{"compound": "Li3H2F", "space_group": "P-3m1", "method": "r²SCAN", "volumetric mass density [g/cc]": 1.441, "average nearest-neighbor distance ⟨d_NN⟩ [Å]": 1.997, "a [Å]": 2.827, "lattice parameter c [Å]": 6.966, "average Li-site bond length (6 nearest neighbors) [Å]": 2.003}
{"compound": "BeOsSn", "space_group": "I4mm", "method": "PET-OMat-S (machine-learned potential)", "mean atomic volume [Å^3/atom]": 14.7}
{"compound": "MgMnNi4Au2N2", "space_group": "I4/mmm", "system": "(100) in-plane biaxial strain of -3%, no out-of-plane cell relaxation", "method": "HSE03", "remark": "not the ground state", "calculated bandgap energy [eV]": 0.00}
{"compound": "GaAl3N4", "space_group": "P3m1", "system": "uniaxial ε_[0001] = +1.5%, ε_⊥ = 0", "method": "CHGNet 0.3.0 (machine-learned potential)", "strain energy E_s [meV atom⁻¹]": 2.426, "uniaxial stress σ (positive in tension) [GPa]": 4.639}
{"compound": "BaSr2Mn2O8", "space_group": "R3m", "method": "HSE", "calculated bandgap energy [eV]": 3.40}
{"compound": "Ti4S5Te3", "space_group": "P3m1", "method": "HSE06+D3(BJ)", "mean atomic volume [Å^3/atom]": 20.7}
{"compound": "In2Ga2PSbAs2", "space_group": "Pm", "method": "HSE", "electron band mass [mₑ]": 0.04}
{"compound": "NbPO5", "space_group": "P4/nmm", "method": "PET-OMat-S (machine-learned potential)", "mean atomic volume [Å^3/atom]": 12.7, "lab value": "NbPO5 (P4/n): volume = 11.97 Å³/atom (diffraction)"}